Computed values

| Crystal | Symmetry | System | measured | Method | Result |
|---|---|---|---|---|---|
| rock-salt ScP | Fm-3m | - | volume 18.74 Å³/atom (diffraction) | RPBE | volume per atom 19.3 Å³/atom |
| InGaN₂ | R3m, no. 160 | uniaxial strain ∥ [0001]: +1% | - | PBE+D3 | strain energy 1.012 meV per atom; stress along the uniaxial loading direction (positive for tension) 2.613 GPa |